DFT results

Task: estimate the rev-vdW-DF2 result for monoclinic W2SeTe3 (space group Pm, monoclinic).
Answer: average DOS within approximately ±0.2 eV of the Fermi level 0.232 states/eV per atom

Q: What does GGA-PBEsol give for U2Ir2In (space group P4/mbm)?
A: The density is 16.22 g/cm3, the ⟨d_NN⟩ is 2.779 Å, the length of lattice vector a is 7.599 Å, the length of lattice vector c is 3.457 Å and the average of the 9 shortest interatomic distances from the Ir site is 2.871 Å.
When it is measured, a = 7.596 Å (X-ray diffraction).

Task: estimate the GAM result for tetragonal AuCuCs2Cl6 (space group I4/mmm, tetragonal) (remark: doubtful).
Answer: low-frequency dielectric constant 14.5

Task: estimate the optPBE-vdW result for tetragonal tantalum dioxide (space group I41/a, tetragonal).
Answer: electron effective mass 1.37 m₀

Task: estimate the v2-sregTM result for La6CoSn2 (space group P-62m) (-1.5% biaxial strain in the (0001) plane).
Answer: average DOS within approximately ±0.2 eV of the Fermi level 1.351 states/eV per atom

Task: estimate the GGA-PBEsol result for tetragonal ZrSnPb2O6 (space group P4/mmm, tetragonal) (remark: doubtful).
Answer: harmonic mean of the directional hole effective masses 1.623 m₀

Task: estimate the r2SCAN meta-GGA result for orthorhombic Mo6W5Nb (space group Immm, orthorhombic).
Answer: cell volume per atom 15.9 Å³ per atom

Task: estimate the SevenNet-0 (machine-learned potential) result for Sc5CoGa4 (space group P4/mmm).
Answer: cell volume per atom 18.4 Å³ per atom